First-principles data

Q: What does DFT (LDA) give for Pd3B2 (R-3c)?
A: The density of states within about 0.2 eV of the Fermi level is 0.169 states/eV per atom.

Measurements on BN (P63/mmc) find a volume of 9.04 Å³/atom (diffraction).
Q: What does rVV10 give for h-BN (P63/mmc)?
A: The volume is 9.1 Å³/atom.

Q: What does DFT (r2SCAN) give for Ba<sub>3</sub>CaSe<sub>4</sub> (No. 65)?
A: The volume is 34.1 Å³/atom.

Task: estimate the DFT (PBEsol) result for Co<sub>2</sub>GaAl (No. 225).
Answer: bulk modulus 199 GPa

Measurements on unstrained In (body-centered tetragonal, I4/mmm) find a resistivity of 8 μΩ cm (273 K).
Q: What does DFT (PBEsol) give for In (I4/mmm) (+2% uniaxial strain along [001], other dimensions held)?
A: The phonon-limited resistivity at 300 K is 8.2 μΩ cm.

Experimentally, Bi2MoO6 (Pca21) has a band gap of 2.7 eV (approximate value).
Task: estimate the DFT (LDA) result for Bi2MoO6 (I-42m).
Answer: calculated band gap 2.78 eV

Task: estimate the HSE12 result for Zn<sub>2</sub>CdS<sub>2</sub>Se (No. 156) (remark: doubtful).
Answer: calculated band gap 0.54 eV

Q: What does DFT (r2SCAN) give for D019 Mg<sub>3</sub>Y?
A: The volume is 25.1 Å³/atom.

Task: estimate the DFT (PBEsol) result for In<sub>3</sub>AlP<sub>3</sub>As (No. 38) (+1.2% biaxial strain in the (010) plane).
Answer: energy relative to the unstrained cell 2.916 meV/atom and mean in-plane stress, positive in tension 1.563 GPa

Task: estimate the DFT (PBEsol) result for CdHgZn<sub>2</sub>S<sub>4</sub> (No. 160) (remark: doubtful).
Answer: static dielectric constant 12.1

Task: estimate the PET-MAD-S 1.6 (machine-learned potential) result for CdTl<sub>4</sub>Sb<sub>4</sub>Se (No. 160).
Answer: formation energy -0.05 eV/atom

Q: What does hybrid DFT (HSE06) give for Mg3Y2Hf (P4/mmm)?
A: The volume is 25.4 Å³/atom.

Task: estimate the DFT (LDA) result for Rb<sub>2</sub>CaMgAs<sub>2</sub> (No. 115).
Answer: mean electron effective mass 0.15 m_e

Task: estimate the DFT (r2SCAN) result for SrNiSiN (P4/nmm).
Answer: density 5.053 g/cm³, mean distance to the nearest neighbour 2.076 Å, lattice constant a 3.768 Å, lattice constant c 8.723 Å and mean distance from the Si site to its first shell of neighbours 1.689 Å

Task: estimate the GAM result for Ti3TaNb2Mo3Al3 (Cmm2).
Answer: calculated band gap 0.00 eV

Task: estimate the HISS result for Fe<sub>2</sub>Mn<sub>2</sub>Al (No. 166).
Answer: volume 15.2 Å³/atom